Simulation summary

Mo1 O6 W1 [No. 103], vanadium-on-Mo substitution, site fraction 1/4 / GGA-PBE / calculated gap between the highest occupied and lowest unoccupied levels: 0.000 eV / calculated maximum bandgap in the neighbourhood of the Fermi energy: 0.344 eV
hexagonal nickel selenide(10-10) surface [No. 194], 15.8-Å-thick slab / BLYP / calculated bandgap energy: 0.00 eV
W3MoTe3Se5 [Pm] / r²SCAN (remark: doubtful: it includes the strain energy of another functional's geometry) / enthalpy of mixing ΔH<sub>mix</sub> from the Pm end members W<sub>3</sub>MoTe<sub>8</sub> and W<sub>3</sub>MoSe<sub>8</sub>: -10.87 meV atom⁻¹
WMo3S8 [P-6m2], Re substituting for Mo (site 1 of 2), 11.1% Re / GGA-PBE (remark: doubtful) / total spin magnetic moment of the cell: 0.393 μ_B / largest atomic spin magnetic moment: 0.172 μ_B
B2NP [R3m], (11-20) surface, 4.3 Å film / LDA (remark: doubtful: it includes the strain energy of another functional's geometry) / γ<sub>surf</sub>: 1.30 J/m^2
La1 Te6 Y1 [No. 38], 2D sheet, 1 ML / GGA-PBE (remark: doubtful: it includes the strain energy of another functional's geometry) / formation energy: -0.97 eV/atom
Cr1 Cs1 S2(11-20) surface [No. 166], 7.3-Å-thick slab / GGA-PBE / VBM depth below vacuum: 2.71 eV
Ca6BiSiN2 [Fm-3m], neutral Ca vacancy, 40-atom cell, from the pure elements / SevenNet-0 (machine-learned potential) / E<sub>f</sub>: 2.97 eV
Ge3 Sn1 [No. 156] / r²SCAN+SOC / electronic DOS in a window of about ±0.2 eV centered on the Fermi energy: 0.044 states/eV per atom
C1 Ge2 Si3 [No. 6] / GFN1-xTB (tight binding) / cell volume per atom: 18.5 Å³ per atom
beta-Ga2O3 [C2/m], (100) surface, 6.1 Å film / HSE06@PBE / calculated bandgap energy: 3.69 eV [experimental value: bulk Ga2O3 (β, C2/m): optical gap 4.7 eV (single crystal, (100) face, UV transmission)]
S1 Se1 W1 [No. 160] / HSEsol / calculated bandgap energy: 1.28 eV [experimental value: S1 Se1 W1 (R3m): optical gap 1.84 eV (film, 1 layer, photoluminescence band centre)]
Ba1 O5 Sr4 [No. 71], neutral O-site vacancy (site 1 of 3), 30 atoms per supercell, pure elements as reference / MACE-MPA-0 (machine-learned potential) / E<sub>f</sub>: 5.47 eV
Ge9Sn2C [Cm] / PBE+D3 (remark: doubtful: it includes the strain energy of another functional's geometry) / formation energy: 0.21 eV/atom
HfSTe [P-6m2], Sb substituting for S, 1 in 8 / LDA / electronic DOS in a window of about ±0.4 eV centered on the Fermi energy: 0.483 states/eV per atom
NaLiH8N6C6O8 [P1] / PBE+D3(BJ) / ρ: 1.878 g/cm^3 / mean nearest-neighbor separation: 1.215 Å / lattice parameter a: 3.481 Å / length of lattice vector b: 9.088 Å / c-axis length: 9.088 Å / mean Na–neighbor distance (11 nearest neighbors): 2.604 Å
Al1 Lu1 O6 Sc1 Y1 [No. 146] / GGA-PBEsol / incompressibility: 171 GPa
MgAgAs-type ScAuSn, Y-on-Sc substitution, dopant: Y, 12.5% / r²SCAN / calculated maximum bandgap in the neighbourhood of the Fermi energy: 0.221 eV / calculated gap between the highest occupied and lowest unoccupied levels: 0.221 eV
Cd1 Cl8 Zn3 [No. 166] / rev-vdW-DF2 / cell volume per atom: 22.1 Å³ per atom
Hg1 P4 [No. 14], neutral Hg-site vacancy, 40-site supercell / r²SCAN+D3(BJ)-ATM / calculated maximum bandgap in the neighbourhood of the Fermi energy: 0.915 eV / calculated gap between the highest occupied and lowest unoccupied levels: 0.000 eV
As1 Nb4 P5 Ta2 [No. 8], neutral P-site vacancy (site 4 of 5), 36 atoms per supercell, pure elements as reference / GGA-PBE / E<sub>f</sub>: 4.12 eV
diiron arsenide(001) surface [No. 129], 5.8-Å-thick slab / GGA-PBEsol / net magnetic moment μ: 1.26 μB/atom
Eu1 La1 O8 P1 V1 [No. 119] / MS2 / electronic DOS in a window of about ±0.4 eV centered on the Fermi energy: 0.441 states/eV per atom / spin polarization P close to the Fermi level: 70.93 % / largest atomic spin magnetic moment: 5.953 μ_B
ruthenium dioxide(110) surface [No. 205], 3.4-Å-thick slab / GGA-PBEsol / mean nearest-neighbor separation: 1.878 Å / slab thickness between the outermost nuclei: 2.831 Å / shortest interatomic contact: 1.836 Å
tricadmium silicate [No. 129], neutral O-site vacancy (2-fold site), 36-site supercell / HSE06@PBE / calculated maximum bandgap in the neighbourhood of the Fermi energy: 1.670 eV / calculated gap between the highest occupied and lowest unoccupied levels: 1.670 eV
cuprous oxide(111) surface [No. 224], 4.9-Å-thick slab / r²SCAN (remark: doubtful: it includes the strain energy of another functional's geometry) / γ<sub>surf</sub>: 0.96 J/m^2
Cl1 K4 P1 [No. 166], S-on-P substitution, site fraction 1/4 / PBE+D4 (remark: doubtful: it includes the strain energy of another functional's geometry) / substitution energy: -2.43 eV
iron trigallide(001) surface [No. 136], 9.8-Å-thick slab / AM05 (remark: doubtful) / electron work function: 4.33 eV
Mo1 N2 Ta1 [No. 164], neutral Mo-site vacancy, 36-site supercell / BLYP / electronic DOS in a window of about ±0.4 eV centered on the Fermi energy: 0.338 states/eV per atom
Ge1 O4 Si1 [No. 14], Sb-on-Si substitution, dopant: Sb, 25% / GGA-PBE / calculated maximum bandgap in the neighbourhood of the Fermi energy: 1.242 eV / calculated gap between the highest occupied and lowest unoccupied levels: 0.000 eV
Ga1 Se1 Te1 Tl1 [No. 160], 2D sheet, 1 ML / LDA / electronic DOS in a window of about ±0.2 eV centered on the Fermi energy: 0.082 states/eV per atom
Hf2 Mn1 [No. 227] / GGA-PBEsol / electronic DOS in a window of about ±0.4 eV centered on the Fermi energy: 0.905 states/eV per atom